| Formula | Symmetry | System | Functional | Remark | Average volume per atom [Å3/atom] | measured |
|---|---|---|---|---|---|---|
| ordered Sn0.125Si0.375Ge0.5 | P3m1, no. 156 | (0001)-plane biaxial strain: +2.4% | GFN1-xTB (tight binding) | - | 25.1 | - |
| O3 Pb1 Re1 | P63mc, no. 186 | - | MACE-MPA-0 (machine-learned potential) | doubtful: it relaxed to a cell whose proportions differ from the given one's by over 8% | 15.7 | - |
| wurtzite GaP | P63mc, no. 186 | (0001)-plane biaxial strain: -1.5% | PBE+D3 | - | 20.4 | unstrained GaP (F-43m): volume 20.24 Å³/atom (diffraction) |
| LaMnSi | P4/nmm | - | MACE-MPA-0 (machine-learned potential) | - | 21.0 | - |
| As2 Pb1 Si1 | R3m, no. 160 | - | DFT-LDA | - | 27.6 | - |
| TiIn | P4/mmm | - | MACE-MPA-0 (machine-learned potential) | - | 19.1 | - |
| Ta4ZrN5 | P-6m2 | - | r2SCAN meta-GGA | - | 11.1 | - |
| Ge1 In1 Sc1 Se4 | I-4m2, no. 119 | - | PET-OMat-S (machine-learned potential) | - | 24.8 | - |
| Li3 Y1 | Fm-3m, no. 225 | - | rev-vdW-DF2 | - | 23.5 | - |
| SiC3 | Imm2 | +3% uniaxial strain along [100] | GGA-PBEsol | - | 8.2 | - |
| Ge1 Rb2 S3 | C2/m, no. 12 | (001)-plane biaxial strain: +1.5% | AM05 | - | 32.4 | unstrained Ge1 Rb2 S3 (C2/m): volume 30.40 Å³/atom (296 K, diffraction) |
| Hg1 S1 | P63mc, no. 186 | P63mc configuration 1 prior to optimization | r2SCAN+D3(BJ) | - | 25.8 | Hg1 S1 (F-43m): volume 25.05 Å³/atom (diffraction) |
| Co1 Ni2 Pt1 | Pmmm, no. 47 | - | EAM (force field) | - | 11.6 | - |
| La3YMn4Ge4 | P4mm | - | GGA-PBE | - | 21.6 | - |
| KBa2V3O10 | P4/mmm | - | PBE+U | - | 14.0 | - |
| Al4 Co1 Ir1 | P4/mmm, no. 123 | - | r2SCAN meta-GGA | - | 15.8 | - |
| Co1 Fe1 Ni1 Pd1 | Pmmm, no. 47 | - | CHGNet 0.3.0 (machine-learned potential) | - | 12.3 | - |
| ThB6 | Pm-3m | +0.8% biaxial strain in the (001) plane | MACE-MPA-0 (machine-learned potential) | - | 10.0 | unstrained ThB6 (Pm-3m): volume 9.80 Å³/atom (diffraction) |
| ordered Sn0.5Ge0.5O2 | Cmmm, no. 65 | ε_[010] = +1.2%, uniaxial | rigid-ion Morse (force field) | - | 10.7 | - |
| Al1 Mn1 Sn2 V1 | Cmce, no. 64 | - | GGA-PBE | - | 17.7 | - |
| CuY3S3TeSe | P-6 | - | PET-OMAD-S (machine-learned potential) | - | 34.3 | - |
| PbBr2 | P-3m1 | - | rev-vdW-DF2 | - | 35.3 | PbBr2 (Pnma): volume 30.32 Å³/atom (diffraction) |
| TaNbN2 | P4/mmm | - | PET-OMAD-S (machine-learned potential) | - | 10.5 | - |
| ZrTiSiGe | Pmmm | - | GGA-PBEsol | - | 16.5 | - |
| MnSe2 | Pa-3 | - | GGA-PBEsol | - | 16.2 | - |
| Fe1 Ni2 | I4/mmm, no. 139 | - | PET-OMat-S (machine-learned potential) | - | 11.0 | - |
| ferroelectric orthorhombic HfO2 | - | pressurized to 9 GPa | PET-OMat-S (machine-learned potential) | - | 10.8 | HfO2 (P21/c) at ambient pressure: volume 11.53 Å³/atom (diffraction) |
| Ga1 In5 Sb6 | P3m1, no. 156 | - | PET-OMat-S (machine-learned potential) | - | 35.5 | - |
| Ag3 Co3 Fe2 | P4mm, no. 99 | - | GGA-PBE | - | 13.9 | - |
| Cu1 O7 Zn6 | Imm2, no. 44 | - | DFT-LDA | doubtful | 11.2 | - |
| ZrWTe4 | Pc | - | PET-MAD-S 1.6 (machine-learned potential) | - | 27.9 | - |
| F1 O2 Rb1 S1 | P21/m, no. 11 | (001)-plane biaxial strain: +2% | SevenNet-0 (machine-learned potential) | - | 21.8 | unstrained F1 O2 Rb1 S1 (P21/m): volume 19.46 Å³/atom (diffraction) |